DFT results

[DFT-LDA] SnMoO5 [P21/m], -0.8% biaxial strain in the (001) plane: calculated minimum direct band gap = 2.573 eV
[DFT (PBE)] tetragonal Rb2NaBiCl6 [P4/mmm], fixed Rb2AgBiCl6 cell: calculated minimum direct band gap = 1.632 eV
[HSE06@PBE] trigonal CaMg2Bi2 [P-3m1], (0001) in-plane biaxial strain of +1%: calculated minimum direct band gap = 1.022 eV
[HSE06@PBE] orthorhombic hafnium(IV) silicate [Cmmm]: calculated minimum direct band gap = 3.781 eV
[PBE+D3(BJ)] orthorhombic ordered Zn0.5Cd0.5Se0.75Te0.25 [Pmm2]: calculated minimum direct band gap = 0.369 eV
[DFT (PBE)] orthorhombic Cu3BiP2Cl2 [Fmm2]: calculated minimum direct band gap = 0.391 eV
[LAK] cubic La2ScAlO6 [Fm-3m], fixed La2FeAlO6 cell: calculated minimum direct band gap = 3.894 eV
[HSE06@PBE] orthorhombic Cs2PbSnBr5Cl [Amm2]: calculated minimum direct band gap = 1.265 eV
[HSE06@PBE] monoclinic KH2PO3S [Cm]: calculated minimum direct band gap = 6.052 eV
[PW91] tetragonal ordered Sn0.5Ge0.25Si0.25O2 [I-4]: calculated minimum direct band gap = 1.314 eV
[HSE06@PBE] Ba3Sn2 [P43212]: calculated minimum direct band gap = 1.002 eV
[DFT (PBEsol)] tetragonal Ba2TiSnO6 [P4mm], (001)-plane biaxial strain: +2%, cell clamped out of plane: calculated minimum direct band gap = 2.316 eV
[WC] orthorhombic perovskite cadmium hafnate: calculated minimum direct band gap = 2.446 eV
[LDA (VWN)] tetragonal CdSnO2 [I4mm]: calculated minimum direct band gap = 0.857 eV
[HSE06@PBE] trigonal ordered Mg0.5Zn0.5Se [P3m1], under uniaxial strain of +2.25% in the [0001] direction, other dimensions fixed: calculated minimum direct band gap = 2.540 eV
[HSE06@PBE] tetragonal aluminum orthoarsenate [I-4], (001) in-plane biaxial strain of +1.6%: calculated minimum direct band gap = 6.342 eV
[hybrid DFT (HSE06)] orthorhombic ordered CdS0.75Se0.25 [Amm2], under uniaxial strain of +3% in the [010] direction, other dimensions fixed: calculated minimum direct band gap = 1.665 eV
[DFT (PBE)] orthorhombic ordered Ga0.25Al0.75P0.25Sb0.25As0.5 [Amm2], (001)-plane biaxial strain: +3.6%, cell clamped out of plane: calculated minimum direct band gap = 0.441 eV
[DFT-LDA] monoclinic Sn3Ge4SeTe6 [Cm], (001) in-plane biaxial strain of -1%: calculated minimum direct band gap = 0.440 eV
[RPBE] clinopyroxene MgGeO3 [C2/c]: calculated minimum direct band gap = 2.931 eV [lab value: MgGeO3 (Pbca): optical gap = 5.68 eV (polycrystal, 295 K, diffuse reflectance)]
[DFT (r2SCAN)] tetragonal yttrium orthotantalate [I-4m2], fixed ScTaO4 cell: calculated minimum direct band gap = 3.670 eV [lab value: unstrained YTaO4 (C2/c): band gap = 5.0 eV (transmittance)]
[rSCAN] orthorhombic RbKTe3 [Cmc21]: calculated minimum direct band gap = 0.864 eV
[HSE06@PBE] monoclinic ordered AlP0.75As0.25 [Cm]: calculated minimum direct band gap = 2.438 eV
[GFN1-xTB (tight binding)] ordered W0.5Mo0.5S2, 2D sheet, under an in-plane biaxial strain of +2.25%: calculated minimum direct band gap = 1.461 eV
[HSE06@PBE] triclinic potassium orthostannate [P-1], (001) in-plane biaxial strain of -1.5%: calculated minimum direct band gap = 4.198 eV
[mBJ] Hf3Si3N8 [R3]: calculated minimum direct band gap = 3.944 eV
[GW (G0W0@PBE)] rutile titanium(IV) oxide, shear strain of +4.5% between the [001] and [100] directions: calculated minimum direct band gap = 3.223 eV [lab value: unstrained TiO2 (rutile, P42/mnm): smallest direct gap = 3.2 eV]
[hybrid DFT (HSE06)] rhombohedral NaCuBr2 [R-3m]: calculated minimum direct band gap = 3.122 eV
[PBE0] KF [Fm-3m], +2.4% biaxial strain in the (111) plane: calculated minimum direct band gap = 8.576 eV [lab value: unstrained KF (rock salt, Fm-3m): band gap = 10.8 eV (mostly low-temperature values)]
[LAK] rhombohedral ordered Sc0.4In0.2Al0.4N [R-3m]: calculated minimum direct band gap = 2.920 eV
[GW (G0W0@PBE)] villiaumite (sodium fluoride), at 6 GPa: calculated minimum direct band gap = 11.55 eV [lab value: NaF (Fm-3m) at ambient pressure: band gap = 11.5 eV]
[HSE06@PBE] WSe2, sheet: calculated minimum direct band gap = 2.042 eV